Task: estimate the LDA result for Li12As2BiP (Imm2) (-3.6% uniaxial strain along [010]).
Answer: calculated lowest direct bandgap 1.324 eV

Task: estimate the DD-RSH-CAM result for orthorhombic Ti4Bi2NaCsO12 (Amm2).
Answer: calculated lowest direct bandgap 5.321 eV

Q: What does r2SCAN give for BaGeAs2O8 (C2/m) (+1.6% biaxial strain in the (001) plane)?
A: The calculated lowest direct bandgap is 3.689 eV.

Q: What does LDA give for monoclinic SOI2 (P21/c) (at a pressure of 1 GPa)?
A: The calculated lowest direct bandgap is 1.063 eV.

Task: estimate the HSE06+D3 result for β-gallium monoselenide.
Answer: calculated lowest direct bandgap 1.919 eV and optical transition energy (median) 5.849 eV
In the lab, it shows a smallest direct gap of 1.97 eV (powder, diffuse reflectance).

Q: What does HSE06 give for orthorhombic Ca2GeAs2 (Cmc21) (lattice parameters set to Ca2GeP2 values)?
A: The calculated lowest direct bandgap is 1.043 eV.

Q: What does HSE06 give for hexagonal zinc telluride (P6422) (biaxially strained by -2.4% in the (11-20) plane)?
A: The calculated lowest direct bandgap is 1.233 eV, the orientationally averaged effective hole mass (harmonic average) is 0.209 mₑ, the strain-induced change in total energy is 10.26 meV per atom and the mean biaxial stress (tension positive) is -2.556 GPa.
When unstrained ZnTe (F-43m) is measured, the band gap is 2.26 eV (298 K). When unstrained ZnTe (phase not stated) is measured, the hole mass is 0.6 m_e (weighted average).

Q: What does r2SCAN give for monoclinic Al8GaInAs4P6 (Pm)?
A: The calculated lowest direct bandgap is 1.714 eV.

Q: What does r2SCAN+rVV10 give for tetragonal Sn3CdO4 (I4mm) (at a pressure of 4 GPa)?
A: The calculated lowest direct bandgap is 1.257 eV.

Q: What does PBEsol+D3(BJ) give for trigonal BiTeF (P3m1) (remark: doubtful: it relaxed to a cell whose proportions differ from the given one's by over 8%)?
A: The calculated lowest direct bandgap is 1.261 eV.

Task: estimate the rev-vdW-DF2 result for trigonal AlGa3Se2S2 (P3m1) (+2.4% uniaxial strain parallel to [1-100]).
Answer: calculated lowest direct bandgap 1.124 eV

Task: estimate the HISS+SOC result for orthorhombic Be2Mg3Se4Te (Imm2).
Answer: calculated lowest direct bandgap 2.640 eV

Task: estimate the r2SCAN+rVV10 result for rhombohedral carbon diselenide (R-3c).
Answer: calculated lowest direct bandgap 2.793 eV

Q: What does DD-RSH-CAM give for orthorhombic CdBa2As2 (Ibam)?
A: The calculated lowest direct bandgap is 1.468 eV.

Task: estimate the LDA result for triclinic C7H6N4Se (P-1).
Answer: calculated lowest direct bandgap 1.771 eV

Q: What does evGW@r2SCAN give for monoclinic ZnPbMg2Te4 (Cm) (lattice parameters set to Mg2CdZnTe4 values)?
A: The calculated lowest direct bandgap is 2.148 eV.

Task: estimate the HSE06 result for tetragonal strontium dioxide (I4/mmm) (at a pressure of 3 GPa).
Answer: calculated lowest direct bandgap 4.586 eV

Task: estimate the optB86b-vdW result for triclinic C4H4GaI3N2 (P-1) (biaxially strained by -1.2% in the (010) plane).
Answer: calculated lowest direct bandgap 2.166 eV

Q: What does HSE06+D3 give for triclinic SiH3F2NOS (P-1) (at a pressure of 0.5 GPa)?
A: The calculated lowest direct bandgap is 7.319 eV.

Q: What does HSE06 give for InAl2N3 (Amm2)?
A: The calculated lowest direct bandgap is 2.826 eV.

Q: What does evGW@r2SCAN give for CoRh3As4S4 (R3)?
A: The calculated lowest direct bandgap is 2.146 eV.

Q: What does r2SCAN give for tetragonal tungstia (P4/ncc) (+3.6% uniaxial strain parallel to [100])?
A: The calculated lowest direct bandgap is 0.848 eV.
Measurements on unstrained WO3 (P21/c) find a smallest direct gap of 3.5 eV (direct optical gap, photoelectrochemical).

Q: What does HLE16 give for tetragonal germanium(IV) oxide (I4/m)?
A: The calculated lowest direct bandgap is 3.458 eV.
When GeO2 (rutile, P42/mnm) is measured, the band gap is 4.68 eV.

Q: What does HSE06 give for monoclinic BiLi5O5 (C2/m)?
A: The calculated lowest direct bandgap is 3.708 eV and the orientationally averaged effective hole mass (harmonic average) is 1.077 mₑ.

Q: What does PBEsol give for CdHgZn4S6 (P3m1)?
A: The calculated lowest direct bandgap is 0.733 eV.

Q: What does r2SCAN give for Si2CP4 (Aea2)?
A: The calculated lowest direct bandgap is 0.839 eV.

Task: estimate the HSE06 result for monoclinic HgCd5S3Te3 (Cm) (biaxially strained by +1.6% in the (001) plane).
Answer: calculated lowest direct bandgap 1.148 eV, strain-induced change in total energy 3.220 meV per atom and mean biaxial stress (tension positive) 1.008 GPa

Task: estimate the TASK result for cubic PbSiO4 (F-43m) (lattice parameters set to SnSiO4 values).
Answer: calculated lowest direct bandgap 3.513 eV

Q: What does HSE06@PBE give for B1 silver monochloride?
A: The calculated lowest direct bandgap is 4.736 eV.
In the lab, it shows a smallest direct gap of 5.15 eV.

Task: estimate the r2SCAN result for tetragonal Al2LuLaO6 (P4/mmm) (at a pressure of 12 GPa).
Answer: calculated lowest direct bandgap 4.271 eV

Q: What does HSE06 give for monoclinic cobalt phosphoselenide (P21/c) (biaxially strained by +1.2% in the (100) plane)?
A: The calculated lowest direct bandgap is 1.518 eV, the strain-induced change in total energy is 4.537 meV per atom and the mean biaxial stress (tension positive) is 4.145 GPa.

Q: What does DD-r2SCANH give for Cu2O (Fd-3m)?
A: The calculated lowest direct bandgap is 4.056 eV.
When Cu2O (cubic, Pn-3m) is measured, the band gap is 2.17 eV (298 K).